DFT results

HSE06@PBE run on h-BN (P6₃/mmc, no. 194), +3.6% uniaxial strain parallel to [1-100] finished: calculated bandgap energy = 4.64 eV [experimental value: unstrained BN (hexagonal layered, P63/mmc): band gap 6.08 eV (two-photon excitation spectroscopy)]